tetragonal Co₅Ni (P4/mmm); PBEsol; average volume per atom 10.4 Å3/atom
beta-PbO₂ (P4₂/mnm), [100] axis strained uniaxially by +1.5%; r2SCAN; average volume per atom 14.1 Å3/atom; vs experimental value: unstrained PbO2 (P42/mnm): volume = 13.88 Å³/atom (diffraction)
orthorhombic BaLuCuSe₃ (Cmcm); HSE06; average volume per atom 25.4 Å3/atom
tetragonal ordered SrMg₀.₅Zn₀.₅ (P4/mmm); r2SCAN; average volume per atom 32.9 Å3/atom
tetragonal BaNbNO₂ (P4mm); vdW-DF3-opt1; average volume per atom 14.3 Å3/atom
BeCu2SiS4 (I-42m); PBEsol; average volume per atom 16.3 Å3/atom
stannite Cu₂CdSnTe₄, [001] axis strained uniaxially by +0.8%; LDA; average volume per atom 28.3 Å3/atom
monoclinic ordered CdSnAs₀.₅Sb₁.₅ (C2), [100] axis strained uniaxially by +3%; PBEsol; average volume per atom 32.9 Å3/atom
monoclinic ordered PbSe₀.₅S₀.₂₅Te₀.₂₅ (Cm); PBEsol; average volume per atom 28.9 Å3/atom
Hf5Zn (P4/mmm); r2SCAN; average volume per atom 21.0 Å3/atom
trigonal Hf₂Zr₃N₄ (P-3m1); r2SCAN; average volume per atom 13.2 Å3/atom
orthorhombic CaO₂ (Cmcm); CHGNet 0.3.0 (machine-learned potential) (remark: doubtful: it relaxed to a cell whose proportions differ from the given one's by over 8%); average volume per atom 14.7 Å3/atom
tetragonal ZrHf₂CuN (P4/mmm); mBEEF; average volume per atom 16.3 Å3/atom
Mg3HgS4 (Cmmm); HSE06; average volume per atom 18.5 Å3/atom
Mg2Sc2Cu4B (I4/mmm); r2SCAN+SOC; average volume per atom 15.3 Å3/atom
hexagonal ZnMoN₂ (P6₃/mmc), (10-10)-plane biaxial strain: -1.5%; PBEsol; average volume per atom 9.5 Å3/atom